Task: estimate the LDA result for ordered ZnS0.5Se0.5 in #6.
Answer: computed maximum gap around the Fermi energy 1.206 eV and computed energy separation between the highest filled and lowest empty states 1.206 eV

Task: estimate the HSE06 result for Sb incorporated on the Se sublattice in Ag2TeS2Se in #36 (1 in 4).
Answer: computed maximum gap around the Fermi energy 1.052 eV and computed energy separation between the highest filled and lowest empty states 0.000 eV

Task: estimate the r2SCAN result for Ca incorporated on the Ba sublattice in Ba2SrS3 in #164 (1 in 18).
Answer: computed maximum gap around the Fermi energy 2.627 eV and computed energy separation between the highest filled and lowest empty states 2.627 eV

Task: estimate the optB86b-vdW result for neutral S on the Se site (site 4 of 4) in Ge6SSe4Te in #156 (36-atom cell).
Answer: computed maximum gap around the Fermi energy 0.248 eV and computed energy separation between the highest filled and lowest empty states 0.248 eV

Q: What does HSE06 give for KHBrI in Pm?
A: The computed maximum gap around the Fermi energy is 4.759 eV and the computed energy separation between the highest filled and lowest empty states is 4.759 eV.

Q: What does DD-PBE0 give for Ga incorporated on the Hg sublattice in Mg2CdHgTe4 in #156 (1 in 4) (remark: doubtful)?
A: The computed maximum gap around the Fermi energy is 0.652 eV, the net spin magnetisation per cell is 0.500 Bohr magnetons and the largest single-site spin moment (m_max) is 0.113 Bohr magnetons.

Q: What does r²SCAN+rVV10 give for Cd incorporated on the Zn sublattice in BeZnSi2P4 in #82 (1 in 5)?
A: The computed maximum gap around the Fermi energy is 1.560 eV and the computed energy separation between the highest filled and lowest empty states is 1.560 eV.

Task: estimate the PBEsol result for Ge incorporated on the Tl sublattice in Tl2Pt2O7 in #227 (1 in 8).
Answer: computed maximum gap around the Fermi energy 0.660 eV and computed energy separation between the highest filled and lowest empty states 0.000 eV

Experiment gives undoped GaSe (R3m) a band gap of 2.01 eV (295 K, photoluminescence peak).
Task: estimate the HSE06 result for Ti incorporated on the Se sublattice (site 1 of 2) in 3R-GaSe (1 in 14).
Answer: computed maximum gap around the Fermi energy 1.302 eV and computed energy separation between the highest filled and lowest empty states 1.302 eV

Task: estimate the HSE06 result for Rh incorporated on the Ta sublattice in orthorhombic LaTaO4 (1 in 4) (remark: doubtful).
Answer: computed maximum gap around the Fermi energy 1.788 eV

In the lab, Mg0.2Zn0.8O (wurtzite, P63mc) shows a band gap of 3.58 eV (film, 300 K, UV-Vis transmittance and reflectance).
Q: What does HSE06 give for Al incorporated on the Zn sublattice (site 1 of 2) in ordered Mg0.2Zn0.8O in #71 (1 in 20)?
A: The computed maximum gap around the Fermi energy is 2.890 eV and the computed energy separation between the highest filled and lowest empty states is 0.000 eV.

Q: What does DD-RSH-CAM give for K2NiF4-type Ba2ZrO4?
A: The computed maximum gap around the Fermi energy is 5.949 eV and the computed energy separation between the highest filled and lowest empty states is 5.949 eV.

Q: What does RS-DDH give for BaSrAl4O8 in #44?
A: The computed maximum gap around the Fermi energy is 7.706 eV and the computed energy separation between the highest filled and lowest empty states is 7.706 eV.

Task: estimate the mBJ result for Ta substituting for Zr in Ba2ZrPdO6 in Fm-3m (1 in 4).
Answer: computed maximum gap around the Fermi energy 0.875 eV and computed energy separation between the highest filled and lowest empty states 0.000 eV

Experiment gives undoped Sb2SeTe2 (R-3m) a band gap of 0.34 eV (296 K, optical transmission).
Task: estimate the HSE06+D3(BJ) result for As incorporated on the Se sublattice (6-fold site) in Sb2SeTe2 in #2 (1 in 6).
Answer: computed maximum gap around the Fermi energy 0.292 eV and computed energy separation between the highest filled and lowest empty states 0.000 eV

Q: What does HSE06 give for CdGa2Se2Te2 in #5?
A: The computed maximum gap around the Fermi energy is 1.902 eV and the computed energy separation between the highest filled and lowest empty states is 1.902 eV.